PBEsol predicts that R8 elemental silicon (-1% biaxial strain in the (0001) plane) (remark: without LO-TO splitting) has a highest optical phonon frequency at Γ of 500 cm⁻¹. Experimentally, unstrained Si (diamond cubic, Fd-3m) has a highest zone-centre phonon of 520 cm⁻¹ (single crystal, micro-Raman).
PBE+D3(BJ) gives ordered ReS1.25Se0.75 (#156) (on the lattice of W4S5Se3) a density of states within about 0.4 eV of the Fermi energy of 0.802 states/eV per atom, a near-EF spin polarization of 7.46 % and a maximum local spin moment of 0.346 Bohr magnetons.
rev-vdW-DF2 predicts that Ge2Sc2Te5 (#160) has a mean atomic volume of 29 Å^3/atom.
MACE-MPA-0 (machine-learned potential) gives W2MoGe2Si4 (#8) (-4.5% uniaxial strain along [010], other dimensions held) a strain energy per atom of 42.62 meV atom⁻¹ and a σ_uniaxial (tensile > 0) of -21.88 GPa.
PET-MAD-S 1.6 (machine-learned potential) predicts that Zn5SSe2Te2 (R3m) has a lowest zone-centre optic mode frequency (negative when imaginary) of 34.15 cm⁻¹.
PBEsol gives TiSi2O6 (#21) (-1% uniaxial strain along [100]) a first-shell Si bond distance (max.) of 1.626 Å and an average transverse strain of 0.341 %.
r2SCAN gives Y2Al3N5 (#71) a density ρ of 4.907 g cm⁻³, an average nearest-neighbour interatomic distance of 2.124 Å, a length of lattice vector a of 3.093 Å, a cell length b of 4.608 Å, a length of lattice vector c of 15.61 Å and a ⟨d⟩ from the Al site to its 6 NNs of 2.194 Å.
PBE predicts that CV2 (#164) (+2.25% biaxial strain in the (0001) plane) has a lowest zone-centre optic mode frequency (negative when imaginary) of 204.5 cm⁻¹.